compound; space group; system; method; remark; result; expt.
monoclinic ordered Ta2In0.5Ga0.5; C2/m; -; r2SCAN; -; "lattice parameter a 9.662 Å; length of lattice vector b 3.416 Å; c 7.045 Å; calculated density 13.92 g/cm3; mean NN distance 2.831 Å; interaxial angle β in the conventional cell 111.3 °"; -
tetragonal Fe6ZnGe (iron zinc germanide); P4/mmm; -; PET-OMat-S (machine-learned potential); -; "modulus of rigidity (Hill average) 55.62 GPa; E_Hill 147.1 GPa; C11 164.7 GPa; C12 122.4 GPa; C13 124.7 GPa; C33 165.8 GPa"; -
cubic Ir7Hg intermetallic; Fm-3m; -; MVS; -; theoretical E_gap 0.0 eV; -
tetragonal Ni9ZnSb2 (nickel zinc antimonide); P4/mmm; -; r2SCAN; -; mean atomic volume 12 Å³/atom; -
monoclinic C12H6Se6; C2/c; -; r²SCAN+D3(BJ); -; mean atomic volume 15 Å³/atom; volume = 16.01 Å³/atom (295 K, diffraction)
SbAlI6; C2/m; -; vdW-DF-C09; -; mean atomic volume 40 Å³/atom; volume = 43.04 Å³/atom (diffraction)
hexagonal USb (uranium antimonide); P63/mmc; starting from the wurtzite structure; rVV10; -; "mean density of states in a window of roughly ±0.2 eV centred on E_F 1.018 states/eV per atom; mean carrier speed at the Fermi energy 1.148 10⁵ m/s; spin polarization around the Fermi energy 85.47 %; largest atomic spin magnetic moment 2.597 Bohr magnetons; E − E_rocksalt 346.7 meV atom⁻¹"; USb (Fm-3m): ordered moment = 2.73 μB (for U)
monoclinic La3Au2Si4 (lanthanum gold silicide); C2/m; -; r²SCAN+SOC; -; E_form -0.9 eV per atom; -
Hf5Ta; P-62m; -; PBEsol; doubtful: the cell is unstable against strain in DFT; "C11 117.6 GPa; C12 158.4 GPa; C13 85.71 GPa; C33 222.2 GPa; C44 32.25 GPa"; -
tetragonal Sr6SnSiO2; P4/mmm; -; r2SCAN; -; E_form -1.6 eV per atom; -
trigonal SnCd3STe3; P3m1; -; r2SCAN; -; mean atomic volume 34 Å³/atom; -
tetragonal TiPd2 intermetallic; I4/mmm; under 10 GPa pressure; SCAN; -; theoretical E_gap 0.0 eV; -
orthorhombic BiSbTe; Pnma; in the unit cell of BiAsTe; PET-MAD-S 1.6 (machine-learned potential); -; bulk elastic modulus 37 GPa; -
tetragonal Ti2ZnGa intermetallic; P4/mmm; +2.4% (001) biaxial strain; AM05; -; mean atomic volume 15 Å³/atom; -
tetragonal Zr2RuGe2 (zirconium ruthenium germanide); P4/mbm; uniaxial [110] strain of -1%; MACE-MPA-0 (machine-learned potential); doubtful: it relaxed to a cell whose proportions differ from the given one's by over 8%; "strain energy per atom 1.038 meV atom⁻¹; uniaxial stress (tension positive) -1.918 GPa"; -
CuInSn2O6; R3; -; r2SCAN; -; mean atomic volume 12 Å³/atom; -
trigonal YSc2S3 (yttrium scandium sulfide); P-3m1; uniaxial [11-20] strain of -1%; PBEsol; -; mean atomic volume 18 Å³/atom; -
tetragonal ScTiNi2 intermetallic; P4/mmm; -; optB86b-vdW; -; "mean density of states in a window of roughly ±0.2 eV centred on E_F 1.036 states/eV per atom; mean carrier speed at the Fermi energy 3.171 10⁵ m/s"; -
cubic Mn3B7O13Br boracite; -; FM configuration; HSE06; -; theoretical E_gap 4.7 eV; -
rhombohedral Ta7Pd6 intermetallic; R-3m; in the unit cell of Ta7Ni6; HSE12s; -; theoretical E_gap 0.0 eV; -
tetragonal Cd6InSb (cadmium indium antimonide); I4/mmm; in the unit cell of Au6InSb; HISS; -; theoretical E_gap 0.0 eV; -
Al2Ti2O7; C2/c; at 3 GPa; TPSS; -; theoretical E_gap 3.6 eV; -
tetragonal Fe2CoPt2Ni intermetallic; P4mm; -; HSE06; doubtful: the cell isn't fully relaxed; "mean density of states in a window of roughly ±0.2 eV centred on E_F 0.353 states/eV per atom; spin polarization around the Fermi energy -41.83 %; largest atomic spin magnetic moment 3.511 Bohr magnetons"; -
monoclinic Co4Ni3Ag intermetallic; P2/m; -; PBEsol+DMFT; -; "largest long-lived d-shell local moment in the paramagnetic state 1.139 Bohr magnetons; maximum instantaneous local moment of a d shell 1.712 Bohr magnetons; mass enhancement m*/m 2.730"; -
tetragonal AgNaIn2Te4 (silver sodium indium telluride); I-42m; -; PBEsol; doubtful: the gap is so narrow that the bands may be inverted; harmonic average of the effective mass of holes over crystal directions 0.142 m_e; -
orthorhombic FeCo3Ni2 intermetallic; Cmmm; -; LDA; -; "mean density of states in a window of roughly ±0.2 eV centred on E_F 1.136 states/eV per atom; spin polarization around the Fermi energy -66.29 %; largest atomic spin magnetic moment 2.542 Bohr magnetons"; -
trigonal Nb3TiC2Ge2; P3m1; -; r2SCAN; -; "mean density of states in a window of roughly ±0.2 eV centred on E_F 0.465 states/eV per atom; modulus of rigidity (Hill average) 90.29 GPa; E_Hill 234.2 GPa; C11 266.0 GPa; C12 143.6 GPa; C13 155.6 GPa"; -
orthorhombic Ba2MnSe4 (barium manganese selenide); Fmmm; uniaxial [100] strain of -3%; r2SCAN; not the ground state; "largest atomic spin magnetic moment 3.425 Bohr magnetons; strain energy per atom 4.517 meV atom⁻¹; uniaxial stress (tension positive) -1.899 GPa"; -
rhombohedral Ru2CoNi2Al3 intermetallic; R3m; uniaxial [1-100] strain of +3%; HSE06; doubtful: the cells may be in different spin or electronic states, so their differences needn't come from the stated change; "mean density of states in a window of roughly ±0.2 eV centred on E_F 0.253 states/eV per atom; spin polarization around the Fermi energy 2.29 %; largest atomic spin magnetic moment 2.353 Bohr magnetons"; -
triclinic Na2AlGaSSe3; P1; -; MACE-MPA-0 (machine-learned potential); without LO-TO splitting; highest phonon wavenumber at q = 0 (without LO–TO splitting) 397 cm⁻¹; -
alpha-tetrathiafulvalene (C6H4S4); P21/c; +1.5% biaxial strain in the (001) plane, other dimensions held; rVV10; -; harmonic average of the effective mass of holes over crystal directions 2.272 m_e; -
CoGe2; Cmce; -2% uniaxial strain along [100]; PBEsol; -; "mean density of states in a window of roughly ±0.4 eV centred on E_F 0.436 states/eV per atom; strain energy per atom 3.540 meV atom⁻¹; uniaxial stress (tension positive) -3.942 GPa"; -